{"compound": "PbFCl-type ZrOS", "lab value": "ZrOS (P213): volume = 15.40 Å³/atom (diffraction)", "method": "PET-OMat-S (machine-learned potential)", "volume [Å³/atom]": 14}
{"compound": "NbSeSBr₂", "space_group": "C2/m, no. 12", "system": "2D sheet, 1 layer", "method": "r2SCAN+D3(BJ)", "electron effective mass [m_e]": 0.85}
{"compound": "NbW₃Te₃SSe₄", "system": "2D sheet", "method": "DFT-LDA", "remark": "doubtful: it includes the strain energy of another functional's geometry", "formation energy [eV/atom]": -0.5}
{"compound": "Nb₆SiC₂N₃", "space_group": "Amm2, no. 38", "method": "PET-MAD-S 1.6 (machine-learned potential)", "formation energy [eV/atom]": -0.7}